According to GGA-PBEsol, tetragonal Bi<sub>2</sub>Li<sub>3</sub>La<sub>3</sub>Sb<sub>2</sub> (I-4, #82) has a calculated density of 7.330 g/cc, an average distance from each atom to its closest neighbor of 2.844 Å, a lattice parameter a of 9.987 Å, a lattice parameter c of 9.986 Å, a mean Bi–neighbor distance (3 nearest neighbors) of 2.780 Å and a mean Sb–neighbor distance (3 nearest neighbors) of 2.758 Å.
According to r2SCAN+D3(BJ), triclinic Zr<sub>3</sub>S<sub>2</sub>Te<sub>3</sub>Se (P1, #1) has an E<sub>f</sub> of -1.40 eV per atom.
According to r2SCAN+D3(BJ), a two-dimensional crystal of rhombohedral SiP (R3m, #160) (1 layer) has an average electron effective mass of 0.24 m_0.
At the PET-MAD-S 1.6 (machine-learned potential) level, a P<sub>N</sub> center (next to 6 Nb) in hexagonal Nb<sub>3</sub>ZrN<sub>4</sub> (P-6m2, #187) (1 in 16) shows a substitution energy E<sub>sub</sub> of 3.30 eV.
At the LDA level, a Mo<sub>i</sub><sup>0</sup> center in monoclinic Mo<sub>2</sub>Ge<sub>3</sub> (C2/m, #12) (30-atom cell) shows a N(E) within ~0.4 eV of E<sub>F</sub> of 0.510 states/eV per atom.
According to HSE, the (110) surface of Sc3RhCo2 (P4/mmm) (8.8 Å film) has a N(E) within ~0.2 eV of E<sub>F</sub> of 0.412 states/eV per atom, a spin polarization near E<sub>F</sub> of -10.62 % and a max. atomic spin moment m<sub>s</sub> of 1.714 Bohr magnetons.
According to vdW-DF3-opt2, a W<sub>Mo</sub><sup>0</sup> center (next to 12 Al) in orthorhombic Al<sub>10</sub>Cu<sub>2</sub>Mo<sub>3</sub>W (Cmmm, #65) (32-atom cell) has a N(E) within ~0.4 eV of E<sub>F</sub> of 0.188 states/eV per atom.
At the PET-OMat-S (machine-learned potential) level, hexagonal Al<sub>3</sub>NiNb<sub>2</sub> (P6<sub>3</sub>/mmc, #194) shows an arithmetic mean of the Voigt and Reuss shear moduli of 107.5 GPa, a polycrystalline Young's modulus (Hill) of 260.9 GPa, an elastic constant C<sub>11</sub> of 293.0 GPa, an elastic constant C<sub>12</sub> of 61.97 GPa, an elastic constant C<sub>13</sub> of 91.50 GPa and an elastic constant C<sub>33</sub> of 290.3 GPa.
According to AM05, triclinic SnLa<sub>6</sub>P<sub>2</sub>Se<sub>3</sub> (P-1, #2) has a N(E) within ~0.4 eV of E<sub>F</sub> of 0.384 states/eV per atom.
At the GGA-PBEsol level, an Ag<sub>Al</sub><sup>0</sup> center (site 2 of 2) in hexagonal AlAg<sub>2</sub> (P-62m, #189) (27-atom cell) (remark: doubtful) shows a N(E) within ~0.4 eV of E<sub>F</sub> of 0.197 states/eV per atom.
According to SevenNet-0 (machine-learned potential), a Ga<sub>Sn</sub> center (next to 3 Se and 3 Te) in monoclinic Sn<sub>2</sub>Pb<sub>5</sub>Se<sub>2</sub>Te<sub>5</sub> (Cm, #8) (1 in 6) has a substitution energy E<sub>sub</sub> of 0.26 eV.
According to LDA, a (001)-oriented tetragonal GaTi surface (I4<sub>1</sub>/amd, #141) (9.6 Å film) (remark: doubtful: it includes the strain energy of another functional's geometry) has a specific surface energy of 1.61 J m-2.
According to HSE, a neutral P vacancy (site 3 of 4) in In5NP4 (Cm) (30-atom cell) (remark: doubtful) has a net μ<sub>spin</sub> per cell of 0.500 Bohr magnetons and a max. atomic spin moment m<sub>s</sub> of 0.066 Bohr magnetons.
At the HSE level, a neutral La vacancy in CsLaTe2 (R-3m) (28-atom cell) shows a computed largest gap near E<sub>F</sub> of 1.873 eV, a net μ<sub>spin</sub> per cell of 3 Bohr magnetons and a max. atomic spin moment m<sub>s</sub> of 0.373 Bohr magnetons.
At the r²SCAN level, the (11-20) surface of CdInPSe (R3m) (8.4 Å film) shows a specific surface energy of 0.52 J m-2.
According to r2SCAN+D3(BJ)-ATM, a sheet of SnSSe (C2/m) (1 layer) has a computed band gap of 1.21 eV. When SnSSe (alloy, P-3m1) is measured, the band gap is 1.59 eV (nanostructure, diffuse reflectance).
According to HSE, a (010)-oriented monoclinic BiAuMgTe<sub>3</sub> surface (P2<sub>1</sub>/m, #11) (8.8 Å film) has a valence band maximum below the vacuum level of 5.59 eV.
According to DD-RSH-CAM, a Pd<sub>Al</sub> center (4-fold site) in brownmillerite Al<sub>2</sub>Ca<sub>2</sub>O<sub>5</sub> (1 in 8) (remark: doubtful) has a computed largest gap near E<sub>F</sub> of 3.654 eV.
According to LDA, monoclinic YSeO<sub>3</sub>F (P2<sub>1</sub>/c, #14) (remark: doubtful: it includes the strain energy of another functional's geometry) has an E<sub>f</sub> of -2.59 eV per atom.
At the r2SCAN+SOC level, a (110)-oriented tetragonal NbTi<sub>2</sub>Mg surface (P4/mmm, #123) (11.7 Å film) shows a N(E) within ~0.2 eV of E<sub>F</sub> of 1.308 states/eV per atom.
According to SevenNet-0 (machine-learned potential), quaternary Heusler CoFeCrGe has a V/N of 11.6 Å3/atom.
At the GGA-PBEsol level, a (100)-oriented tetragonal GdTe<sub>2</sub> surface (P4/nmm, #129) (11.0 Å film) shows a work function Φ of 5.04 eV.
According to HSE, a (110)-oriented tetragonal InY<sub>3</sub>Mg<sub>2</sub> surface (P4/mmm, #123) (8.0 Å film) (remark: doubtful: it includes the strain energy of another functional's geometry) has a specific surface energy of 1.03 J m-2.
At the HSE level, a (100)-oriented tetragonal Ni<sub>2</sub>CaSiAs surface (I4mm, #107) (4.0 Å film) shows a N(E) within ~0.2 eV of E<sub>F</sub> of 0.482 states/eV per atom.